Calculated properties

formula & space group & case & method & remark & result & measured \\
\hline
BaCu$_{2}$P$_{2}$ & P4/nmm & $\mathrm{H_{i}}$ (q = 0), 30-atom supercell, referenced to the pure elements & optPBE-vdW & doubtful: it includes the strain energy of another functional's geometry & E$_{form}$ 0.3 eV & - \\
AlP$_{3}$ & - & (10-11)-oriented film, ≈10-Å-thick layer & r2SCAN & - & valence band maximum below the vacuum level 4.7 eV & - \\
YCoGe & P4/nmm & $\mathrm{V_{Ge}}$ (q = 0), supercell size: 24 atoms & r2SCAN & - & mean outward NN displacement Δr around the defect 0.069 Å; largest displacement magnitude among host-lattice atoms 0.102 Å & - \\
ScAu$_{3}$O$_{6}$ & P-1 & - & PBEsol & - & modulus of rigidity (Hill average) 38.49 GPa; Young's modulus (Voigt–Reuss–Hill average) 103.9 GPa; Voigt-Reuss-Hill Poisson ratio ν$_{VRH}$ 0.350 & - \\
Ga$_{2}$S$_{2}$Te & I4$_{1}$md & $\mathrm{Bi_{Te}}$, on 1 of 8 sublattice sites & BEEF-vdW & - & net spin magnetisation per cell 1 μB; maximum atom-resolved spin moment 0.388 μB & - \\
Ba3NiSb2O9 & P-3m1 & neutral Cu interstitial, 30-atom cell & r2SCAN+rVV10 & doubtful: the moment doesn't fit the electron count, so bands are partly filled on this k-mesh & net spin magnetisation per cell 3.122 μB; maximum atom-resolved spin moment 1.693 μB & - \\
Ga$_{2}$SeTe$_{2}$ & Cc & $\mathrm{As_{Se}}$, on 1 of 6 sublattice sites & PBEsol & - & substitution energy E$_{sub}$ 1.5 eV & - \\
RhAl$_{3}$ & P6$_{3}$/mmc & $\mathrm{Ni_{Al}}$ (3-fold site), on 1 of 24 sublattice sites & HSE06 & doubtful & substitution energy E$_{sub}$ 0.0 eV & - \\
Cs$_{2}$Rb$_{2}$Ag$_{2}$PAs & Pm & - & HSE06 & - & calculated band gap 1.7 eV & - \\
cubic perovskite BaNbO$_{3}$ & Pm-3m & $\mathrm{Y_{Ba}}$, on 1 of 8 sublattice sites & optPBE-vdW & doubtful: it includes the strain energy of another functional's geometry & substitution energy E$_{sub}$ 1.7 eV & - \\
Hf$_{3}$Zr$_{4}$TiN$_{8}$ & P3m1 & - & PBEsol & - & bulk modulus K 271 GPa & - \\
trivanadium tetrasulfide & P6$_{3}$/m & - & LDA & - & average DOS within approximately ±0.4 eV of the Fermi level 0.595 states/eV per atom & - \\
Sc2CuGa2 & C2/m & - & PBEsol & - & average DOS within approximately ±0.4 eV of the Fermi level 0.698 states/eV per atom & - \\
Ag3Cu2Al3 & P3m1 & - & EAM (force field) & - & volume per atom 16 Å3/atom & - \\
Ag$_{7}$Sn$_{3}$ & C2/m & - & PET-OMat-S (machine-learned potential) & - & modulus of rigidity (Hill average) 14.44 GPa; Young's modulus (Voigt–Reuss–Hill average) 40.56 GPa; Voigt-Reuss-Hill Poisson ratio ν$_{VRH}$ 0.404; polycrystalline longitudinal sound velocity 3.119 km/s; v$_{t}$ (polycrystal) 1.250 km/s; Debye temperature from elastic constants 155.4 K & - \\
L21 Co$_{2}$FeAl & - & - & HSE06 & - & average DOS within approximately ±0.4 eV of the Fermi level 0.334 states/eV per atom; near-E$_{F}$ spin polarization -23.07 %; maximum atom-resolved spin moment 3.154 μB & CoFe0.5Al0.5 (Pm-3m): ordered moment 2.68 μB (film, 10 nm, for Fe, 300 K, XMCD sum rules) \\
beta-RbCrCl$_{3}$(100) surface & - & 12.0 Å thick & HSE06 & not the ground state & EA 2.0 eV & - \\
Ti4TaN4 & I4/m & (100) surface, 13.3 Å film & WC & - & average DOS within approximately ±0.2 eV of the Fermi level 0.497 states/eV per atom & - \\
CaLa2Pt2 & P4/mbm & neutral La vacancy, 30-atom cell, from the pure elements & r2SCAN & - & E$_{form}$ 2.6 eV & - \\
PtAg$_{5}$(110) surface & P4/mmm & 8.0 Å thick & HSE06 & - & E$_{vac}$ − E$_{F}$ 4.3 eV & - \\
CoMnS$_{3}$(010) surface & P2$_{1}$/m & 8.2 Å thick & r2SCAN & - & average DOS within approximately ±0.2 eV of the Fermi level 0.298 states/eV per atom; near-E$_{F}$ spin polarization 90.25 %; maximum atom-resolved spin moment 3.730 μB & - \\
Mg$_{4}$CuZn & - & (100)-oriented film, thickness ≈ 13 Å, Ca substituted for the outermost Mg & LDA & - & E$_{vac}$ − E$_{F}$ 2.6 eV & - \\
Hf$_{3}$CoGa$_{3}$(001) surface & C2/m & 12.4 Å thick & PBEsol & - & average DOS within approximately ±0.2 eV of the Fermi level 0.828 states/eV per atom & - \\
RuCoCu$_{2}$ & P4/mmm & - & PET-OMat-S (machine-learned potential) & without LO-TO splitting & ω$_{max}$(Γ) 251 cm^-1 & - \\
Ag$_{5}$Cu$_{4}$(010) surface & Fmmm & 8.1 Å thick & HSE06 & - & average DOS within approximately ±0.2 eV of the Fermi level 0.249 states/eV per atom & - \\
Mg$_{5}$Zn$_{3}$O$_{8}$ & P2/m & $\mathrm{V_{O}}$ (q = 0) (site 2 of 4), 32-atom supercell, referenced to the pure elements & MACE-MPA-0 (machine-learned potential) & - & E$_{form}$ 5.7 eV & - \\
Cd2HgTe3 & - & (010) film, about 14 Å thick ({110} on the underlying cubic axes), with Se for the outermost Te & HISS & - & calculated band gap 1.7 eV & - \\
t-zirconia & - & $\mathrm{Ba_{Zr}}$, on 1 of 16 sublattice sites & HSE06 & - & substitution energy E$_{sub}$ 7.0 eV & - \\
CsScCdBr6 & P312 & S substituting for Br, 1 in 18 & HISS & - & calculated HOMO-LUMO energy gap ΔE$_{HL}$ 2.555 eV; net spin magnetisation per cell 1 μB; maximum atom-resolved spin moment 0.724 μB & - \\
Ag12InSn3 & P4/mmm & neutral Ag vacancy (site 2 of 5), 32-atom cell, from the pure elements & MACE-MPA-0 (machine-learned potential) & - & E$_{form}$ 0.5 eV & - \\
AlIn$_{3}$O$_{4}$ & Amm2 & - & SG4 & doubtful & ε(0) 11 & - \\
Ru$_{3}$Co$_{2}$Ni$_{2}$(10-11) surface & R-3m & 8.9 Å thick & r2SCAN & - & nearest-neighbor distance averaged over all atoms 2.498 Å; z$_{max}$ − z$_{min}$ of the slab's atomic positions 8.305 Å; closest atom–atom distance 2.435 Å & - \\